Simulation summary

r²SCAN+rVV10 gives YbCrSb in P4/nmm a bulk modulus of 61 GPa.
r²SCAN+rVV10 predicts that Cu2NiN2F4 in P2/m, #10 has a bulk modulus of 46 GPa.
DFT (r2SCAN) predicts that FeB3 in C2/m, #12 has a bulk modulus of 211 GPa.
DFT (r2SCAN) predicts that CrRu3Si3 in Pnma, #62 has a bulk modulus of 237 GPa.
DFT (r2SCAN) gives Na2CoAlO4 in P2/m, #10 a bulk modulus of 154 GPa.
r²SCAN+rVV10 predicts that B6OS6 in P-3m1, #164 has a bulk modulus of 57 GPa.
r²SCAN+rVV10 predicts that TeO2 in P212121 has a bulk modulus of 46 GPa. In the lab, TeO2 (paratellurite, P41212) shows a bulk modulus of 45 GPa (298 K, adiabatic).
DFT (r2SCAN) gives LiNbRu2 in Fm-3m, #225 a bulk modulus of 193 GPa.
r²SCAN+D4 predicts that GeBi2Po2Te2 in R-3m, #166 has a bulk modulus of 30 GPa.
DFT (r2SCAN) predicts that CaCO3 in R3m, #160 has a bulk modulus of 67 GPa. In the lab, CaCO3 (R-3c) shows a bulk modulus of 67 GPa (powder, synchrotron X-ray diffraction to 1.75 GPa).
DFT (r2SCAN) gives Hf2TiVAs2 in P-4m2, #115 a bulk modulus of 163 GPa.
r²SCAN+U predicts that CsFeO2 in P42/mnm, #136 has a bulk modulus of 50 GPa.
r²SCAN+U predicts that CoFe2In3AlO10 in P2/m has a bulk modulus of 186 GPa.
DFT-PBEsol predicts that CuMg4Mo6N12 in P312, #149 has a bulk modulus of 231 GPa.
DFT (r2SCAN) gives ErCoGe in P-62m, #189 a bulk modulus of 102 GPa.
DFT (r2SCAN) predicts that Sc2Fe3Co in P63/mmc, #194 has a bulk modulus of 123 GPa.